1. TiN (titanium nitride): PBE atomic volume 9.6 A^3/atom [measured: volume = 9.51 Å³/atom (diffraction)]
2. Ba3Ti2SnO9 [Amm2], +2.4% uniaxial strain along [001]: PBE distance from titanium to the furthest atom in its first coordination sphere 2.281 Å, strain averaged over the two transverse directions -0.264 %
3. InGa$_{3}$P$_{2}$As$_{2}$ [Pmm2]: PBEsol a 3.986 Å, b-axis lattice constant 3.998 Å, c 11.35 Å, ρ 4.917 g/cm^3, mean NN distance 2.424 Å, shortest bond length from As to its first coordination sphere 2.441 Å
4. MoSSe [P$\bar{3}$m1], +1.5% [0001] uniaxial strain: GFN1-xTB (tight binding) (remark: doubtful: it relaxed to a cell whose proportions differ from the given one's by over 8%) atomic volume 19.4 A^3/atom
5. In2AlPAs2 [Imm2], +3% shear strain between [010] and [001]: TASK electron band mass 0.12 m₀
6. CdZnO$_{2}$ [R3m], (0001) plane strained biaxially by +2%, remaining dimensions unchanged: PBE strain energy per atom 7.183 meV/atom, ⟨σ$_{∥}$⟩ (tension positive) 4.006 GPa
7. L12 PdCu$_{3}$, starting from the Pm-3m structure: PBE formation energy from the elements -0.10 eV atom⁻¹
8. Ga$_{3}$P$_{2}$Sb [P3m1]: MACE-MPA-0 (machine-learned potential) Voigt–Reuss–Hill shear modulus 32.10 GPa, Hill-averaged Young's modulus 82.65 GPa, C$_{11}$ 105.1 GPa, C$_{12}$ 39.81 GPa, C$_{13}$ 41.06 GPa, C$_{33}$ 131.9 GPa
9. CdHgBiCl [P3m1], at p = 0.5 GPa: PBE atomic volume 36.8 A^3/atom
10. anatase (titanium dioxide), +2% (001) biaxial strain: PBEsol a 3.849 Å, c 9.299 Å, ρ 3.851 g/cm^3, mean NN distance 1.958 Å, shortest bond length from O to its first coordination sphere 1.958 Å, distance from oxygen to the furthest atom in its first coordination sphere 1.963 Å [measured: unstrained TiO2 (anatase, I41/amd): a = 3.785, c = 9.514 Å, density = 3.9 g/cm³ (theoretical density)]
11. Fe$_{4}$GeSi$_{4}$ [P2$_{1}$/m]: PBE a 5.797 Å, b-axis lattice constant 3.240 Å, c 12.35 Å, conventional unit-cell parameter β 100.2 deg
12. alpha-ytterbium dihydride, -2% [100] uniaxial strain: PBEsol (remark: doubtful) a 5.514 Å, b-axis lattice constant 3.501 Å [measured: YbH2 (Pnma): a = 5.871, b = 3.561, c = 6.763 Å (diffraction, on the paper's own axes)]